First-principles data

BiAl3O6 (R3); r2SCAN; volume: 10.0 Å³ per atom
FeTi2S3Se (Cm); PBE; volume: 16.0 Å³ per atom
GeSb2Se2Te2 (R-3m), at 4 GPa; MACE-MPA-0 (machine-learned potential); volume: 25.3 Å³ per atom
niobium metal; r2SCAN; volume: 18.0 Å³ per atom [expt.: volume 18.56 Å³/atom (diffraction)]
PtPb2 (I4/mcm); PET-OMat-S (machine-learned potential); volume: 24.5 Å³ per atom
TaNb3As2Bi2 (Pmm2), uniaxial [001] strain of +3%; PBEsol; volume: 20.0 Å³ per atom
ZrGe2O6 (C222); MACE-MPA-0 (machine-learned potential); volume: 19.9 Å³ per atom
WSTe (P-6m2), uniaxial [11-20] strain of +1.2%; PBE+D3(BJ); volume: 20.6 Å³ per atom
Ta (Im-3m); EAM (force field); volume: 18.0 Å³ per atom [expt.: volume 18.06 Å³/atom (diffraction)]
VMoN2 (R-3m); PBE (remark: doubtful); volume: 9.4 Å³ per atom
Co5Cu (P-62m), uniaxial [1-100] strain of +1.2%; PET-OMat-S (machine-learned potential); volume: 11.0 Å³ per atom
CuAu-ordered In0.5Ga0.5P (P-4m2), biaxially strained by +2% in the (001) plane; GFN1-xTB (tight binding); volume: 24.5 Å³ per atom
NbWS2Se2 (P3m1); LDA; volume: 19.1 Å³ per atom
CdZn3Se4 (P3m1); PET-MAD-S 1.6 (machine-learned potential); volume: 24.2 Å³ per atom
B2 TiZn (Pm-3m), biaxially strained by +0.8% in the (001) plane; PBEsol; volume: 15.0 Å³ per atom
AlB3N3As (P3m1); GFN1-xTB (tight binding); volume: 8.8 Å³ per atom
ordered Mg0.4Zn0.6O (R3m), P = 4 GPa; SevenNet-0 (machine-learned potential); volume: 12.0 Å³ per atom
MoSi2C3 (P3m1); PBEsol; volume: 11.1 Å³ per atom
TaSbO5 (P2/m), biaxially strained by +2.4% in the (001) plane; AM05; volume: 14.4 Å³ per atom
ordered Mg0.25Zn0.75O (Pmm2), uniaxial [100] strain of -0.8%; PBE+U; volume: 11.4 Å³ per atom
fcc Sb (Fm-3m); rSCAN; volume: 27.3 Å³ per atom [expt.: volume 24.49 Å³/atom (diffraction)]
Fe6PtNi5 (P4/mmm); PET-OMat-S (machine-learned potential); volume: 11.7 Å³ per atom
rutile-type iridium dioxide; optB88-vdW; volume: 10.9 Å³ per atom [expt.: volume 10.68 Å³/atom (diffraction)]
AgCu2Al3 (Fmm2), biaxially strained by +1.6% in the (001) plane; EAM (force field); volume: 16.0 Å³ per atom